First-principles data

The (11-20) surface of InGaN2 (P3m1) (8.4 Å film) was studied in HSE06@PBE, where its calculated electronic band gap equals 1.7 eV. Measurements on In0.5Ga0.5N (alloy, wurtzite, P63mc) find a band gap of 1.75 eV (film, 295 K, optical absorption).